ordered Mo0.5W1.5Ta (Cmm2) / HISS+SOC / N(E) within ~0.2 eV of E_F: 0.462 states/eV per atom
RbBiIn2Cl6 (R3) / DFT (PBEsol) / softest optical mode frequency at q = 0 (negative if unstable): 38.47 cm⁻¹ / relative permittivity ε_r (electronic contribution, averaged over directions): 3.632 / long-wavelength index of refraction (isotropic average): 1.906
NbAsS (Immm), +3% uniaxial strain along [001], other dimensions held / DFT (r2SCAN) / softest optical mode frequency at q = 0 (negative if unstable): 69.99 cm⁻¹
4H-zinc sulfide, -0.5% axial strain in the [0001] direction / BEEF-vdW / volume per atom: 20.4 Å³/atom [experimental value: unstrained ZnS (4-layer polytype, P63mc): volume = 19.81 Å³/atom (diffraction)]
MnBeZn2O4 (I-42m) / DFT (PBEsol) / maximum atom-resolved spin moment: 4.020 Bohr magnetons
GaAl3N3As (Cm), under 4 GPa / DFT (PBEsol) / calculated E_g: 0.00 eV
Zr2GeSi2 (C2/c) / DFT (r2SCAN) / N(E) within ~0.2 eV of E_F: 0.299 states/eV per atom
Ru3Zn2Si (Cmmm) / r2SCAN+rVV10 / formation energy from the elements: -0.23 eV per atom